DFT results

Pd9B (P-31m), ion: H, by: interstitial, directions: 3 / a learned potential (on structures that it relaxed and DFT didn't) / MLFF-predicted migration energy Em for 3D diffusion of H_i 0.28 eV
TbMgPt (112̄0) (P6̄2m) / RPBE / RPBE-calculated carbon adsorption energy ΔE_C* 2.40 eV
Co2GaSn2 (P-3m1), no spin / DFT (r2SCAN) / cell volume per atom 15.9 Å^3/atom
F|Si6|CH3 at +1.5% strain with 17×10¹² holes per cm² / Quantum ESPRESSO (PBE, charged gate) / Stark-induced change in the band gap -48 meV
YPd₂Ga₃ (P6/mmm) / DFT (r2SCAN) / ΔHf -0.79 eV/atom
alpha-TiAu (110) / DFT (r2SCAN) / surface formation energy 1.61 J/m2
GaSbO4 (I41md), (100) surface / r2SCAN+rVV10 / semilocal IP 8.21 eV / electron affinity at the semilocal level 6.44 eV
GaAs: GaAs with 1 B and 2 H added, and 1 Ga removed, in charge state −2, structure 2eb997 / DFT (r2SCAN) / relative energy (starting structure = 0) -0.51 eV
ThCu2Sb2 (P-3m1) / r2SCAN+rVV10 / total magnetic moment per atom 0.00 μB per atom
ZnThN₂ (P3m1) / HSE06+D3 / calculated band gap 2.71 eV
LaAg₂Si₂ (101) (I4/mmm) / DFT-PBE / surface formation energy 1.17 J/m2
KGeI₃ (R3̄) / optB86b-vdW / density 3.94 g/cc
Rb₂Yb₅Si₁₂ (P4̄m2) / r2SCAN+rVV10 / cell volume per atom 21.0 Å^3/atom
ZnAl₂Te₄ (I4̄) / HSE06+D3 / cell volume per atom 29.0 Å^3/atom
protonated Ge-containing GaPO₄ with the ATS framework / our DFT code (rVV10) / NH₃ binding energy 117 kJ/mol / H₂O binding energy 65.2 kJ/mol / PH₃ binding energy 46.0 kJ/mol / Df 6.0 Å
LuAgPb (P6̄2m) / DFT (r2SCAN) / density 11.49 g/cc / energy above the convex hull of competing phases 20 meV atom⁻¹ / cohesive energy 3.70 eV/atom / density of states at the Fermi level 0.12 per eV per atom
GaOCl (Pmmn) / r2SCAN+rVV10 / hole effective mass in the heaviest direction 7.01 m_e / splitting between the top two valence bands at the VBM 0.17 eV / minimum energy separation to the next conduction band for states near the CBM 1.40 eV / smallest energy separation to the next band among states near the valence band maximum 0.00 eV
LaCoCu₄ (Cmmm) / DFT (r2SCAN) / cell volume per atom 15.3 Å^3/atom
SnS₂ (Fd3̄m) / r2SCAN+rVV10 / cell volume per atom 23.2 Å^3/atom
TiPt₂H (I4̄m2) / DFT (r2SCAN) / cell volume per atom 12.6 Å^3/atom
NaCl-type RhH / DFT (r2SCAN) / total magnetic moment per atom 0.36 μB per atom
ScPb (Fm-3m) / r2SCAN+rVV10 / cell volume per atom 26.3 Å^3/atom
Zr₃V₂As₃ (P4/nmm) / r2SCAN+rVV10 / cell volume per atom 17.4 Å^3/atom
ThAu₃ (Pmmn) / DFT (r2SCAN) / cell volume per atom 21.7 Å^3/atom
Si in strained Al₃₅Ga₁₁B₂N₄₈ (ε = −1.5%) / our DFT code (r2SCAN, Freysoldt) / (+1/−1) charge transition level (CTL) depth -0.159 eV / defect photoionization energy 1.06 eV
ThRhGeSi₂ (I4mm) / DFT (r2SCAN) / total magnetic moment per atom 0.00 μB per atom
Ni2Rh2Pt (I4/mmm) / DFT (r2SCAN) / ΔHf -0.02 eV/atom
Ni2Sb (Pnma), compare: mixture / LDA against the same mixture / formation energy with respect to competing phases (LDA) 108 meV atom⁻¹
ThGe (Fm-3m), (100) surface / r2SCAN+rVV10 / work function 3.97 eV
ScMn₄Al₈ (I4/mmm) / DFT (r2SCAN) / cell volume per atom 15.0 Å^3/atom; vs lab value: volume 14.99 Å³/atom (diffraction)
Ca₄CdO₅ (I4/m) / r2SCAN+rVV10 / cell volume per atom 13.5 Å^3/atom
Pt/Pd/Ir(111) surface strained by −1.5% / RPBE / normalized first moment of the d-projected DOS -2.22 eV / E_exch with layer 2 (minimum) 0.06 eV / OH scaling-relation residual 0.23 eV